Calculated properties

1. SnGe<sub>2</sub>Si<sub>3</sub>N<sub>8</sub> (#6), at 15 GPa: DFT (r2SCAN) computed E<sub>gap</sub> 3.08 eV
2. SiGeP<sub>2</sub>O (#4), (010) in-plane biaxial strain of +0.5%: BLYP computed E<sub>gap</sub> 1.35 eV
3. ordered InAs<sub>0.5</sub>Sb<sub>0.5</sub> (#21): DFT-PBE computed E<sub>gap</sub> 0.00 eV; vs experimental value: InAs0.5Sb0.5 (alloy, zinc blende, F-43m): band gap 0.11 eV (film, 5 K, magneto-infrared transmission)
4. KI (Pm-3m): r2SCANh computed E<sub>gap</sub> 4.71 eV; vs experimental value: KI (rocksalt, Fm-3m): band gap 6.3 eV (80 K, direct, Γ15(3/2)-Γ1 interband threshold, optical absorption)
5. β-CaGe<sub>2</sub>: hybrid DFT (HSE06) computed E<sub>gap</sub> 0.00 eV
6. AgCu<sub>4</sub>Al<sub>5</sub> (#12), +2.4% strain applied along the [010] axis: DFT-PBEsol computed E<sub>gap</sub> 0.00 eV
7. TiTaAlC (#187), at 8 GPa: DFT-PBEsol computed E<sub>gap</sub> 0.00 eV
8. Cu<sub>2</sub>WS<sub>2</sub>Se<sub>2</sub> (#42), -0.8% strain applied along the [010] axis: PBE+D3(BJ) computed E<sub>gap</sub> 1.20 eV
9. Pt2SbAs (P-6m2), +2% biaxial strain in the (0001) plane: DFT-PBEsol computed E<sub>gap</sub> 0.00 eV
10. Na<sub>4</sub>Mg<sub>2</sub>SeS<sub>3</sub> (#1): DFT-PBEsol computed E<sub>gap</sub> 2.51 eV
11. W4S3Se5 (P3m1), -1% biaxial strain in the (0001) plane: rev-vdW-DF2 computed E<sub>gap</sub> 0.85 eV
12. RuIrCo (P3m1), -1.5% biaxial strain in the (0001) plane: DFT-PBEsol computed E<sub>gap</sub> 0.00 eV